Calculated properties

ZrNbC$_2$ (R$\bar{3}$m), +1.5% uniaxial strain along [0001]
functional: PBE
unit-cell edge length a: 3.224 Å
c-axis lattice parameter: 16.16 Å
mass per unit volume: 7.129 g/cm^3
average nearest-neighbor distance: 2.280 Å
shortest C–neighbor distance in the first coordination shell: 2.261 Å
longest C bond length in the first coordination shell: 2.335 Å

BaLaAu$_{10}$ (Pmmm)
functional: AM05
DOS near E$_F$ (about ±0.4 eV): 0.427 states/eV per atom

NiAs-type NiTe (P63/mmc)
functional: revTPSS
remark: doubtful: it includes the strain energy of another functional's geometry
formation energy: -0.17 eV per atom
experiment: formation enthalpy -37.6 kJ/mol (NiAs type, 298 K)

FeNi$_3$AgAl$_3$ (P4mm)
functional: PET-OMat-S (machine-learned potential)
formation energy: -0.38 eV per atom

HfTi$_3$O$_8$ (C222)
functional: r²SCAN
unit-cell edge length a: 5.415 Å
unit-cell parameter b: 9.851 Å
c-axis lattice parameter: 5.422 Å
mass per unit volume: 5.168 g/cm^3
average nearest-neighbor distance: 1.944 Å

NaLiSiH$_6$ (F$\bar{4}$3m), +0.5% uniaxial strain along [111]
functional: PBEsol+D3(BJ)
min. optical phonon freq. at Γ (imag. as negative): -200.5 cm^-1

zinc-blende ScN
functional: HSE06
calculated E$_g$ (direct): 3.613 eV
experiment: ScN (rock-salt, Fm-3m): smallest direct gap 2.1 eV

SnWO$_5$ (Pmn2$_1$)
functional: HSE06@PBE
calculated E$_g$ (direct): 2.932 eV

rhombohedral BaTiO3 (R3m), +1.6% biaxial strain in the (10-10) plane
functional: WC
electron effective mass: 0.79 m_e
experiment: unstrained BaTiO3 (phase not stated): electron mass 10 m_e (smallest effective mass, slightly oxygen-deficient)

CaNb2O6 (P42/mnm), -2.4% biaxial strain in the (001) plane
functional: r²SCAN
electron effective mass: 1.26 m_e

In$_3$GaSe$_3$S (P3m1)
functional: r2SCAN+rVV10
remark: without LO-TO splitting
highest Γ-point phonon frequency: 281 cm^-1

Cu$_3$Rh (R$\bar{3}$m)
functional: PW91
DOS near E$_F$ (about ±0.2 eV): 0.690 states/eV per atom
average band velocity magnitude at E$_F$: 4.191 10⁵ m/s

Pd$_2$GeSi (Pmn2$_1$), -0.75% uniaxial strain along [001]
functional: PBEsol
DOS near E$_F$ (about ±0.2 eV): 0.243 states/eV per atom
energy relative to the unstrained structure: 0.279 meV/atom
σ (uniaxial, tension positive): -0.721 GPa

Mo$_2$SSe$_3$, 2D form, +4% uniaxial strain along a shortest lattice vector
functional: PBE
unit-cell edge length a: 3.415 Å
unit-cell parameter b: 5.626 Å
average nearest-neighbor distance: 2.472 Å
z$_{max}$ − z$_{min}$ of the atomic positions: 3.359 Å
shortest S–neighbor distance in the first coordination shell: 2.400 Å
longest S bond length in the first coordination shell: 2.442 Å

SnSiO$_4$ (Cmmm), at 4 GPa
functional: rigid-ion Morse (force field)
remark: without LO-TO splitting
highest Γ-point phonon frequency: 959 cm^-1

trigonal KEuAg2As2 (No. 164)
functional: PBEsol
magnetization M: 1.05 μ_B/atom

PdAuSn$_8$ (C222)
functional: r²SCAN
cell volume per atom: 24.8 Å3/atom

WCl$_6$ (Im$\bar{3}$m)
functional: rev-vdW-DF2
cell volume per atom: 34.2 Å3/atom
experiment: WCl6 (R-3): volume 25.50 Å³/atom (diffraction)

Mn$_2$Fe$_3$PdNi$_4$ (P4mm)
functional: MACE-MPA-0 (machine-learned potential)
formation energy: -0.02 eV per atom

Sn$_2$SiGe$_3$ (Cm), +1.5% uniaxial strain along [010], other dimensions held
functional: MS2
DOS near E$_F$ (about ±0.4 eV): 0.083 states/eV per atom

AgZn2GaS4 (Pmn21)
functional: SevenNet-l3i5 (machine-learned potential)
bulk modulus K: 64 GPa

AuCu$_5$I$_6$ (P3m1), +1% biaxial strain in the (11-20) plane
functional: GFN1-xTB (tight binding)
cell volume per atom: 30.9 Å3/atom

CaBiS2F (P4/nmm)
functional: rev-vdW-DF2
cell volume per atom: 21.9 Å3/atom

Tl2BrCl (P4/mmm)
functional: PBE
bulk modulus K: 21 GPa

Ir
functional: rSCAN
calculated E$_g$: 0.00 eV
experiment: band gap 0 eV (a metal, no gap)

Au$_4$In$_7$Sb (Amm2)
functional: PET-OMAD-S (machine-learned potential)
formation energy: -0.21 eV per atom

MoMn$_2$P$_{12}$ (C2/c)
functional: PBE
unit-cell edge length a: 15.99 Å
unit-cell parameter b: 5.734 Å
c-axis lattice parameter: 10.58 Å
cell angle beta (conventional cell): 115.9 deg

Pb$_2$ZrTiO$_6$ (R3m)
functional: BLYP
total-energy difference E − E_Pmm2: 16.46 meV/atom

Ge$_5$SiN$_8$ (Pm), +1% uniaxial strain along [001]
functional: PBE
electron effective mass: 0.27 m_e

Si$_2$CGe (Pmn2$_1$), -2.25% biaxial strain in the (001) plane
functional: LDA
calculated E$_g$: 0.00 eV

Fe$_3$Li$_3$Se$_4$ (Cm), -1.5% biaxial strain in the (001) plane
functional: SevenNet-l3i5 (machine-learned potential)
remark: doubtful: it relaxed to a cell whose proportions differ from the given one's by over 8%
cell volume per atom: 19.3 Å3/atom

Mg (Fm$\bar{3}$m)
functional: optB88-vdW
cell volume per atom: 22.8 Å3/atom
experiment: Mg (P63/mmc): volume 23.24 Å³/atom (diffraction)